iron gallium oxide (FeGaO3) (P6_3/mmc, no. 194) by DFT-PBEsol (remark: not the ground state) → net magnetization 1.00 μ_B/atom; vs expt.: FeGaO3 (orthorhombic Pc2_1n, Pna21): saturation moment per atom 0.09 μB (ceramic, 5 K, vibrating sample magnetometry)
manganese phosphide (Mn2P) (P4/nmm, no. 129) by TASK (remark: not the ground state) → net magnetization 1.94 μ_B/atom
Y2Mn2CoRuGe4 (C222, no. 21) by MVS → net magnetization 0.77 μ_B/atom
calcium manganese silver germanide (CaMnAgGe2) (F222, no. 22) by GAM → net magnetization 0.83 μ_B/atom
EuAgSF (P4/nmm, no. 129) by DFT-PBEsol → net magnetization 1.73 μ_B/atom
cobalt platinum nickel nitride (CoPtNi2N) (P4/mmm, no. 123) by WC (remark: not the ground state) → net magnetization 0.00 μ_B/atom
manganese iron silicide (MnFe2Si) (Fm-3m, no. 225) by HLE17 → net magnetization 1.71 μ_B/atom; vs expt.: saturation moment per atom 0.583 μB (L2_1)
gadolinium thallium sulfide (GdTlS2) (R-3m, no. 166) by DFT (r2SCAN) → net magnetization 1.75 μ_B/atom
MnSF (P3m1, no. 156) by rVV10 (remark: not the ground state) → net magnetization 1.33 μ_B/atom
Cu-Rh-Zn compound CuRh2Zn (I-4m2, no. 119), in the IrRh2Zn lattice by hybrid DFT (HSE06) → net magnetization 0.32 μ_B/atom
pyrochlore Lu2V2O7 (Fd-3m), -1.2% uniaxial strain along [110] by DFT-PBEsol → net magnetization 0.18 μ_B/atom; vs expt.: Lu2V2O7 (Fd-3m): net moment 0.176 μB/atom (at 5 K, by magnetisation measurements, on a polycrystal)
cerium bismuth oxide (Ce2BiO2) (I4/mmm, no. 139) by DFT-PBEsol → net magnetization 0.21 μ_B/atom